First-principles data

We ran PBE+U on triclinic Hg3FeO3F3 in P1 and found that its magnetic moment per atom is 0.00 Bohr magnetons per atom.
We ran PET-OMAD-S+D3(BJ) (machine-learned potential) on monoclinic CaCdBr4 in P2/m (+3% uniaxial deformation along [001]) and found that its average volume per atom is 28.4 Å³/atom.
When tetragonal ScPb2SbO6 in P4/mmm ((100)-plane biaxial strain: +1.2%) is calculated with PBE, the average volume per atom is 14.0 Å³/atom.
In experiments on Fe0.25Co0.25Ni0.25Pt0.25 (alloy, Fm-3m), the saturation moment per atom is 1.456 μB (50 K, isothermal magnetization curve). We ran PBE on orthorhombic FeCoPtNi in Pmmm and found that its magnetic moment per atom is 1.38 Bohr magnetons per atom.
When cubic silver selenide in Fm-3m is calculated with LDA, the elastic stiffness constant C11 is 83.19 GPa, the elastic stiffness constant C12 is 85.59 GPa and the elastic stiffness constant C44 is 2.33 GPa.
When orthorhombic tridymite (silica) in C2221 (+1.6% uniaxial deformation along [100]) is calculated with AM05, the strain energy Es is 0.593 meV per atom and the axial stress under uniaxial loading (tensile positive) is 0.821 GPa.
We ran PBEsol on a sheet of MoTe2 (remark: without LO-TO splitting) and found that its maximum zone-center phonon frequency (no LO-TO splitting) is 296 cm-1.
When orthorhombic RuOS in Pmn21 is calculated with PBE, the electron band mass is 0.55 mₑ.
When monoclinic Nb2WMo2 in C2/m (+1.2% uniaxial deformation along [010]) is calculated with PBEsol, the a is 13.09 Å, the lattice parameter b is 4.543 Å, the lattice constant c is 2.756 Å, the crystallographic density Dx is 11.49 g/cc, the average distance from each atom to its closest neighbor is 2.709 Å and the shortest Mo–X distance (X in the first shell) is 2.675 Å.
As measured, LaAs (Fm-3m) has a volume of 29.09 Å³/atom (diffraction). When rock-salt LaAs in Fm-3m is calculated with PBE, the average volume per atom is 29.7 Å³/atom.
When PdCo2NiO4 in P2/m (-2.25% biaxial strain in the (100) plane) is calculated with CHGNet 0.3.0 (machine-learned potential), the strain energy Es is 5.238 meV per atom and the mean in-plane stress (negative in compression) is -3.780 GPa.
When SnO2 (P42/mnm) is measured, the band gap is 3.5 eV (approximate). When tetragonal tin dioxide in P42/nmc is calculated with PBE0@PBE, the calculated minimum vertical band gap is 3.268 eV.